Simulation summary

formula	symmetry	system	method	remark	result	observed
C14 ZrCr<sub>2</sub>	-	-	DFT (r2SCAN)	-	atomic volume 15.0 Å³ per atom	volume 15.54 Å³/atom (diffraction)
Fe2Co5	I4/mmm	-0.5% biaxial strain in the (001) plane	DFT (LDA)	doubtful	atomic volume 9.7 Å³ per atom	-
cubic trilithium bismuthide	No. 225	-	MACE-MPA-0 (machine-learned potential)	-	atomic volume 19.0 Å³ per atom	-
TlGaSSe	No. 156	-	PBE+D3(BJ)	doubtful: the gap is so narrow that the bands may be crossed or inverted	calculated band gap 0.08 eV	-
BiSbSe<sub>3</sub>	-	two-dimensional structure, under an in-plane biaxial strain of +2.25%	DFT (PBEsol)	-	harmonic average of the effective mass of holes over crystal directions 0.809 mₑ; strain energy 7.525 meV atom⁻¹; average in-plane stress (tensile positive) 1.842 N/m	-
AgGaSSe	No. 156	-	r2SCAN+rVV10	-	near-Fermi-level density of states (DOS, window half-width ≈ 0.2 eV) 0.378 states/eV per atom	-
Hf<sub>2</sub>TaS<sub>5</sub>Se	No. 8	+1.5% isotropic strain within the (001) plane	PBE+D3(BJ)	-	atomic volume 21.4 Å³ per atom	-
CsHgBr<sub>3</sub>	No. 186	-	DFT (r2SCAN)	doubtful: it includes the strain energy of another functional's geometry	structural energy difference relative to the Pm-3m form -1.35 meV atom⁻¹	-
Cd3Hg3Se2Te4	P3m1	-	DFT (PBEsol)	-	atomic volume 32.3 Å³ per atom	-
Zr<sub>6</sub>FeTe<sub>2</sub>	No. 189	+3% [1-100] uniaxial strain, lateral dimensions fixed	DFT (PBEsol)	-	calculated band gap 0.00 eV	-
In<sub>2</sub>Ga<sub>2</sub>S<sub>2</sub>TeSe	No. 143	-	rev-vdW-DF2	doubtful: it includes the strain energy of another functional's geometry	formation energy -0.51 eV atom⁻¹	-
CdIn<sub>2</sub>SnO<sub>6</sub>	No. 187	-	LDA+U	-	calculated band gap 0.00 eV	-
GdYP<sub>2</sub>	No. 166	-	PBEsol+U	-	calculated band gap 0.00 eV	-
CoPtPd<sub>2</sub>Si<sub>4</sub>	No. 6	uniaxial strain ε = +2% along [010]	DFT (PBEsol)	-	unit cell dimension a 5.399 Å; b lattice parameter 3.487 Å; c lattice constant 5.889 Å; D<sub>calc</sub> 8.675 g cm⁻³; mean nearest-neighbour distance 2.354 Å; d<sub>min</sub>(Si–first shell) 2.306 Å	-
YSc<sub>2</sub>InN<sub>4</sub>	No. 119	-	PET-OMAD-S (machine-learned potential)	-	single-crystal elastic constant C44 124.5 GPa	-
disodium disulfide	No. 225	-	DFT (PBE)	doubtful: it includes the strain energy of another functional's geometry	formation energy -0.28 eV atom⁻¹	Na2S2 (P-62m): formation enthalpy -94.9 kcal/mol (298 K)
ordered HgTe<sub>0.5</sub>S<sub>0.5</sub>	No. 123	-	PET-OMAD-S (machine-learned potential)	-	atomic volume 23.9 Å³ per atom	-
bcc Fe	Im-3m	-	DFT (PBE)	-	near-Fermi-level density of states (DOS, window half-width ≈ 0.2 eV) 0.957 states/eV per atom; ⟨v<sub>F</sub>⟩ 3.896 10⁵ m/s; spin polarization ratio near the Fermi energy 46.26 %; G<sub>Hill</sub> 82.31 GPa; E<sub>VRH</sub> 215.4 GPa; single-crystal elastic constant C11 271.8 GPa	shear modulus 80.26 GPa (298 K, 99.9% Fe), Young's modulus 210 GPa (welded), C11 241 GPa (α, 298 K)
face-centered cubic palladium	-	-	TPSS	-	near-Fermi-level density of states (DOS, window half-width ≈ 0.2 eV) 2.139 states/eV per atom; ⟨v<sub>F</sub>⟩ 2.868 10⁵ m/s; G<sub>Hill</sub> 51.28 GPa; E<sub>VRH</sub> 141.3 GPa; single-crystal elastic constant C11 229.1 GPa; single-crystal elastic constant C12 174.6 GPa	shear modulus 50 GPa (fcc, 293 K), Young's modulus 121 GPa, C11 227.1 GPa (cubic, single crystal), C12 176 GPa (fcc, 298 K)
Bi2RuAlO6	R-3	-	DFT (PBE)	-	net spin moment 0.10 μB/atom	-
zinc-blende magnesium telluride	-	-	MACE-MPA-0 (machine-learned potential)	-	formation energy -0.90 eV atom⁻¹	MgTe (wurtzite, P63mc): formation enthalpy -209.2 kJ/mol, or -1.084 eV/atom (298 K)
ZnHfP<sub>2</sub>	No. 160	under 1 GPa	PET-MAD-S 1.6 (machine-learned potential)	-	atomic volume 22.2 Å³ per atom	-
Si4C3Ge	P-43m	-	DFT (PBE)	-	formation energy 0.21 eV atom⁻¹	-
CoPdSi2	P21	-0.8% biaxial strain in the (001) plane	DFT (PBE)	-	near-Fermi-level density of states (DOS, window half-width ≈ 0.2 eV) 0.436 states/eV per atom; strain energy 0.987 meV atom⁻¹; ⟨σ<sub>∥</sub>⟩ (tension positive) -1.522 GPa	-
TaHf<sub>2</sub>C<sub>3</sub>	No. 71	-	PET-OMat-S (machine-learned potential)	without LO-TO splitting	highest optical phonon frequency at Γ 643 cm-1	-
Pd3Cu	Cmmm	+0.8% biaxial strain in the (001) plane	DFT (PBE)	doubtful	strain energy 1.384 meV atom⁻¹	-
HfTa<sub>2</sub>C<sub>3</sub>	No. 164	-	LAK	doubtful: it includes the strain energy of another functional's geometry	formation energy -0.84 eV atom⁻¹	-
In4GaAsSb4	R-3m	-	LAK	-	near-Fermi-level density of states (DOS, window half-width ≈ 0.2 eV) 0.577 states/eV per atom	-
CoCu	C2/m	C2/m order	DFT (r2SCAN)	-	near-Fermi-level density of states (DOS, window half-width ≈ 0.4 eV) 0.740 states/eV per atom; spin polarization ratio near the Fermi energy -61.44 %; highest spin magnetic moment among all atomic sites 1.904 Bohr magnetons	-
alpha-elemental tin	-	-	revTPSS	-	G<sub>Hill</sub> 20.19 GPa; E<sub>VRH</sub> 52.26 GPa; single-crystal elastic constant C11 61.69 GPa; single-crystal elastic constant C12 32.56 GPa; single-crystal elastic constant C44 25.14 GPa; Poisson's ratio from the Hill-averaged bulk and shear moduli 0.294	C11 69 GPa (semiconducting form), C12 29.3 GPa (gray tin, 300 K), C44 36.2 GPa (semiconducting form); Sn (I41/amd): Poisson's ratio 0.36; Sn (body-centred tetragonal, I41/amd): Young's modulus 55 GPa; Sn (tetragonal, I41/amd): shear modulus 18 GPa (298 K)
ScZnAlC<sub>2</sub>	No. 115	under 3 GPa	DFT (PBE)	-	atomic volume 13.3 Å³ per atom	-
Ta<sub>3</sub>WC<sub>4</sub>	No. 12	-3% isotropic strain within the (001) plane	DFT (PBEsol)	-	near-Fermi-level density of states (DOS, window half-width ≈ 0.2 eV) 0.288 states/eV per atom	-